With DFT-LDA, we obtain for monoclinic ordered Sb2S1.5Te1.5 [#12] (-1% biaxial strain parallel to (001)) a V/N of 27.9 A^3/atom. Calculations on monoclinic SnWO5 [#6] with DFT (PBEsol) (remark: without LO-TO splitting) yield a highest-frequency Γ mode without LO–TO splitting of 877 cm⁻¹. With rev-vdW-DF2, we obtain for atokite (Pd3Sn) (+1% strain along the [111] axis, no transverse cell relaxation) (remark: without LO-TO splitting) a highest-frequency Γ mode without LO–TO splitting of 197 cm⁻¹. With PET-OMAD-S (machine-learned potential), we obtain for hexagonal NbVN2 [#189] a bulk elastic modulus of 305 GPa. With PET-OMat-S (machine-learned potential), we obtain for GaAl6As5Sb2 [R3m] (remark: without LO-TO splitting) a highest-frequency Γ mode without LO–TO splitting of 364 cm⁻¹. Calculations on monoclinic NaLiCoO2 [#14] with PBE+U yield a magnetic moment of 0.00 μ_B/atom. Calculations on orthorhombic ZnCuSi2 [#31] with DFT-LDA yield an electronic DOS in a window of about ±0.2 eV centered on the Fermi energy of 0.373 states/eV per atom. Calculations on a 2D sheet of ordered In0.5Ga0.5S0.5Se0.5 (+1.5% in-plane biaxial strain) with SCAN (remark: without LO-TO splitting) yield a highest-frequency Γ mode without LO–TO splitting of 308 cm⁻¹. Calculations on a 2D sheet of MnGaAlTe4 with DFT (PBEsol) yield an electronic DOS in a window of about ±0.2 eV centered on the Fermi energy of 0.296 states/eV per atom, a spin polarisation near the Fermi level of 28.44 % and a max. atomic spin moment ms of 3.931 μB. With DFT-LDA, we obtain for NaLaZr2O6 [Cm] a V/N of 13.5 A^3/atom. With r2SCAN+rVV10, we obtain for a 2D sheet of ordered CrI0.5Br2.5 (+1% in-plane biaxial strain) (remark: doubtful) a CBM depth below vacuum of 4.69 eV. With DFT (PBE), we obtain for fcc Ni a V/N of 10.9 A^3/atom. When it is measured, the volume is 10.94 Å³/atom (diffraction). With DFT (PBEsol), we obtain for monoclinic TlAu7O4 [#12] a V/N of 18.4 A^3/atom. With DFT (PBE), we obtain for tetragonal HfGeSi2O8 [#119] (remark: doubtful: it includes the strain energy of another functional's geometry) a formation energy per atom of -2.47 eV atom⁻¹. Calculations on In3NSb2 [Immm] with WC yield an electronic DOS in a window of about ±0.2 eV centered on the Fermi energy of 0.336 states/eV per atom. Calculations on orthorhombic PbSi3CGe3 [#25] with GFN1-xTB (tight binding) yield a bulk elastic modulus of 82 GPa. Calculations on Cu2InAlO4 [C2/m] with DFT (PBEsol) (remark: doubtful) yield a hole effective mass (harmonic mean over directions) of 3.024 m0. With rigid-ion Morse (force field), we obtain for BaSrTi2O6 [Amm2] (-2.4% biaxial strain in the (001) plane) (remark: doubtful) a V/N of 12.0 A^3/atom. With DFT (PBE), we obtain for cubic Li2NdIn [#225] (remark: not the ground state) a density of 5.113 g/cm³, an average nearest-neighbor distance of 3.065 angstrom, a cell parameter a of 7.078 angstrom and a ⟨dNN⟩ (Nd site, 8-fold coordination) of 3.065 angstrom. Calculations on open-framework Si (Si24) [#63] with DFT (PBE) (remark: doubtful) yield a Debye temperature (elastic) of 568.4 K. Experimentally, Si (diamond, Fd-3m) has a Debye temperature of 645 K (300 K). With PET-OMat-S (machine-learned potential), we obtain for hexagonal ordered MoS0.5Se0.5Te [#187] (ordered, space group P-6m2, 0% unlike pairs) (remark: doubtful: it includes the strain energy of another functional's geometry) an energy relative to the P3m1 ordering of 2.238 meV atom⁻¹. Calculations on thortveitite-type Sc2Si2O7 (-1% biaxial strain parallel to (001)) with DFT (PBE) (remark: doubtful) yield a hole effective mass (harmonic mean over directions) of 3.362 m0. With DFT (PBE), we obtain for LiCuMn2O4 [P-1] (-3.6% biaxial strain in the (001) plane, other dimensions held) an average nearest-neighbor distance of 1.827 angstrom, a d_min(Cu–first shell) of 1.807 angstrom and a longest center-to-vertex distance in the Cu coordination polyhedron of 1.807 angstrom. With GLLB-SC, we obtain for orthorhombic CsCu2Br3 [#63] (+1% strain along the [010] axis, no transverse cell relaxation) a calculated direct band gap of 3.696 eV. As measured, unstrained CsCu2Br3 (Cmcm) has an optical gap of 3.89 eV (powder, photoluminescence excitation peak at room temperature). With GFN1-xTB (tight binding), we obtain for 2H-WSe2 [P63/mmc] (at 1.5 GPa) (remark: without LO-TO splitting) a highest-frequency Γ mode without LO–TO splitting of 314 cm⁻¹. As measured, WSe2 (P63/mmc) at ambient pressure has a highest zone-centre phonon of 310 cm⁻¹ (resonant Raman scattering). Calculations on rhombohedral YSc2Ga2N5 [#160] with HSEsol yield a calculated direct band gap of 2.545 eV. Calculations on trigonal Se ((0001) biaxial strain, ε∥ = +1%, ε⊥ = 0) with PBE+D3(BJ) (remark: doubtful) yield an ε(0) of 24.0. Experimentally, unstrained Se (trigonal, P3121) has a static permittivity of 8.5. Calculations on tetragonal InAl2As3 [#119] with PET-MAD-S 1.6+D3(BJ) (machine-learned potential) yield a bulk elastic modulus of 66 GPa. With AM05, we obtain for orthorhombic CsCaBr2I [#51] a V/N of 39.2 A^3/atom. With revPBE, we obtain for h-ScN [#194] a calculated direct band gap of 1.206 eV. In experiments on ScN (rock-salt, Fm-3m), the smallest direct gap is 2.1 eV. Calculations on orthorhombic TaNb2N3 [#38] (uniaxial strain ∥ [100]: -1%) with DFT (PBEsol) yield an electronic DOS in a window of about ±0.4 eV centered on the Fermi energy of 0.207 states/eV per atom. Calculations on monoclinic ordered Ga0.125Al0.875As0.5Sb0.5 [#8] (+1.5% biaxial strain parallel to (100)) with MS2 yield a hole effective mass (harmonic mean over directions) of 0.246 m0.